Calculated properties

Au3Cu [Pm-3m] (biaxially strained by +2% in the (110) plane) was studied in EAM (force field), where its average volume per atom equals 15.5 Å3/atom. Measurements on unstrained Au3Cu (Pm-3m) find a volume of 15.76 Å³/atom (diffraction).
Within vdW-DF-C09, LaAl2Sb [P4/mmm] (remark: doubtful: it includes the strain energy of another functional's geometry) is found to have a formation energy from the elements of -0.45 eV/atom.
Within HSE, Cu3Au-type MnNi3 (under uniaxial strain of +1% in the [001] direction) is found to have a wavenumber of the lowest-lying optical phonon at the Brillouin zone centre (negative if imaginary) of 203.6 cm-1.
Within r²SCAN, SnPtS4 [Imma] is found to have a formation energy from the elements of -0.49 eV/atom.